Cs2U3O8(TeO3)2 (P-1): theory against experiment

### Volume
| source | value | notes |
|---|---|---|
| expt. | 19.02 Å³/atom | diffraction |
| DFT-r2SCAN | 19.74 Å³/atom | calculated |